Computed values

MACE-MPA-0+D3(BJ) (machine-learned potential) run on B2NAs in P-4m2, -0.5% equibiaxial strain in (110) (remark: doubtful: it relaxed to a cell whose proportions differ from the given one's by over 8%) finished: V/N = 9.4 Å³/atom
HSE06@PBE run on Ga5Al3N8 in Cm finished: calculated direct band gap = 3.824 eV
GGA-PBE run on ScAg2Mg in Fm-3m finished: V/N = 19.3 Å³/atom
GGA-PBE run on ordered In0.5Ga0.5P0.5As0.5 in R3m, uniaxially strained by +1.5% along [11-20] finished: lattice parameter c = 20.23 Å, volumetric mass density = 4.768 g/cc, ⟨dNN⟩ = 2.461 Å, minimum first-shell distance around In = 2.557 Å, maximum distance from In to its first-shell neighbors = 2.673 Å, average transverse strain = -0.363 %
GGA-PBEsol run on TiSiO4 in C2, +1% equibiaxial strain in (010) finished: a-axis lattice constant = 14.46 Å, lattice constant b = 5.127 Å, lattice parameter c = 9.409 Å, volumetric mass density = 2.538 g/cc, ⟨dNN⟩ = 1.692 Å, minimum first-shell distance around Ti = 1.793 Å
PBE+D3(BJ) run on ordered MoS1.75Se0.25 in P3m1, -3% equibiaxial strain in (0001) finished: (0001) out-of-plane strain = 1.086 %
r²SCAN run on SiO2 in C222_1, -2% equibiaxial strain in (001) finished: V/N = 14.4 Å³/atom [measured: unstrained SiO2 (C2221): volume 15.08 Å³/atom (diffraction)]
GW (G0W0 from PBEsol) run on ordered Mg0.5Zn0.5O in P3m1, uniaxially strained by +3% along [11-20] finished: calculated bandgap = 3.43 eV [measured: Mg0.5Zn0.5O (alloy): band gap 4.5 eV (film)]
GGA-PBEsol run on PbHg3SeTe3 in P4/mmm finished: V/N = 27.6 Å³/atom
r²SCAN run on Pb3HfTi2O9 in P4/mmm finished: directional harmonic mean hole mass ⟨1/mh*⟩⁻¹ = 0.454 m₀
GGA-PBEsol run on K2SrNiN6O12 in Fm-3 finished: magnetization M = 0.09 μB per atom
GGA-PBEsol run on PNbO4 in Cmmm finished: formation energy per atom = -2.12 eV atom⁻¹
GGA-PBEsol run on Bi3TiAl2O9 in P4/mmm finished: formation energy per atom = -2.14 eV atom⁻¹
GGA-PBEsol run on face-centered cubic Pd, -1% equibiaxial strain in (001) finished: density of states N(E) averaged over approximately EF ± 0.2 eV = 2.097 states/eV per atom, mean magnitude of the group velocity on the Fermi surface = 3.012 10⁵ m/s, E(ε) − E(0) = 1.474 meV/atom, average in-plane stress (tensile positive) = -1.802 GPa
r²SCAN+SOC run on Ta2W3Ge2Si8 in Fmm2, +3% equibiaxial strain in (001) finished: calculated bandgap = 0.00 eV
PET-OMAD-S (machine-learned potential) run on Ge3Si5C5Sn3 in P3m1 (remark: doubtful: it includes the strain energy of another functional's geometry) finished: formation energy per atom = 0.39 eV atom⁻¹